Ba₂IrO₄ (P2/m, no. 10) / SCAN+rVV10 (remark: doubtful: so small a gap may close between the k-points) / theoretical band gap Eg: 0.03 eV [measured: Ba2IrO4 (I4/mmm): band gap = 0.11 eV (film, 295 K, optical absorption edge)]